Simulation summary

Task: estimate the DFT (r2SCAN) result for HfZrTi2Ge4Si4 (C222, No. 21).
Answer: lattice constant a 8.646 Å, b 8.848 Å, lattice constant c 5.032 Å, density 6.628 g/cc, average distance from each atom to its closest neighbor 2.628 Å and minimum first-shell distance around Ti 2.654 Å

Task: estimate the DFT (PBEsol) result for Rb2TaNbO6 (Pmm2, No. 25).
Answer: average electron effective mass 0.48 m_e

Task: estimate the DFT (PBEsol) result for indium trifluoride (InF3) (Pm-3m, No. 221) (remark: doubtful).
Answer: hole effective mass mh* harmonically averaged over directions 3.007 m_e

Task: estimate the PW91 result for elemental ruthenium (Ru) (biaxially strained by -2.4% in the (10-10) plane).
Answer: volume 13 Å³/atom
In experiments on unstrained Ru (P63/mmc), the volume is 13.55 Å³/atom (diffraction).

Q: What does DFT (r2SCAN) give for strontium hafnium oxide (SrHfO3) (P63/mmc, No. 194)?
A: The hole effective mass mh* harmonically averaged over directions is 1.657 m_e.

Q: What does PET-MAD-S 1.6 (machine-learned potential) give for Sn2SeTe (R-3m)?
A: The volume is 30 Å³/atom.

Q: What does rev-vdW-DF2 give for ZrPt2Se6 (P-3m1, No. 164)?
A: The volume is 22 Å³/atom.

Q: What does rSCAN give for TiSi2C3 (P63mc, No. 186) (remark: doubtful: it includes the strain energy of another functional's geometry)?
A: The enthalpy of formation is -0.2 eV atom⁻¹.

Q: What does DFT (PBEsol) give for InAlO3 (C2/m) (on the lattice of GaAlO3)?
A: The calculated band-gap energy is 3.2 eV.

Q: What does WC give for Hf3Zr2N5 (R-3m, No. 166) (biaxially strained by -0.5% in the (0001) plane)?
A: The DOS within ~0.2 eV of EF is 0.332 states/eV per atom.

Task: estimate the DFT (PBEsol) result for CoZnO2 (P3m1, No. 156) (remark: not the ground state; doubtful).
Answer: DOS within ~0.2 eV of EF 0.397 states/eV per atom and spin polarization P close to the Fermi level -93.99 %

Task: estimate the hybrid DFT (HSE06) result for CuCd2GaS4 (I-42m) (-2.4% biaxial strain in the (100) plane).
Answer: calculated band-gap energy 1.8 eV

Q: What does DFT (PBE) give for Ta3CN2 (Amm2)?
A: The DOS within ~0.2 eV of EF is 0.222 states/eV per atom.

Q: What does PBE+U give for Gd2Pd2Sn (P4/mbm, No. 127)?
A: The highest spin magnetic moment among all atomic sites is 6.940 μ_B.

Task: estimate the DFT (PBE) result for Zr2VN3 (P-3m1, No. 164) (in the Zr2NbN3 lattice).
Answer: total magnetic moment per atom 0.2 μB/atom

Task: estimate the DFT-LDA result for HfSiC2 (Cm, No. 8) (biaxially strained by -1% in the (001) plane).
Answer: E_strain 3.215 meV per atom and mean in-plane normal stress in the tension-positive convention -4.479 GPa

Q: What does CHGNet 0.3.0 (machine-learned potential) give for FeIr3 (Pm-3m) (remark: not the ground state; without LO-TO splitting)?
A: The maximum zone-center phonon frequency (no LO-TO splitting) is 115 cm^-1.

Task: estimate the DFT (PBEsol) result for bismuth vanadium tetraoxide (BiVO4) (P2/m, No. 10).
Answer: lattice constant a 4.943 Å, b 3.108 Å, lattice constant c 4.956 Å, density 7.064 g/cc, average distance from each atom to its closest neighbor 1.947 Å and conventional-cell β 90.53 deg
Measurements on BiVO4 (pucherite, Pbcn) find a density of 6.63 g/cm³ (calculated from unit cell, X-ray).

Task: estimate the DFT (PBEsol) result for Hf2Zr2C3N (R-3m, No. 166) (biaxially strained by -1.2% in the (0001) plane).
Answer: lattice strain perpendicular to the (0001) planes 0.657 %

Q: What does DFT (PBE) give for a sheet of ReMoO6 (remark: doubtful)?
A: The work function Φ is 6.5 eV.

Q: What does DFT (PBE) give for La2ScAlO6 (P4/mmm) (remark: doubtful: it includes the strain energy of another functional's geometry)?
A: The enthalpy of formation is -3.3 eV atom⁻¹.

Task: estimate the DFT (PBEsol) result for TiTaW2 (Pmmm).
Answer: lattice constant a 3.162 Å, b 4.474 Å, lattice constant c 4.533 Å, density 15.44 g/cc and average distance from each atom to its closest neighbor 2.740 Å

Task: estimate the DFT (PBE) result for MgS2 (R-3m, No. 166).
Answer: volume 21 Å³/atom

Q: What does DFT (PBEsol) give for La4Y2O9 (R3, No. 146) (biaxially strained by -1% in the (0001) plane)?
A: The calculated Eg (direct) is 4.079 eV.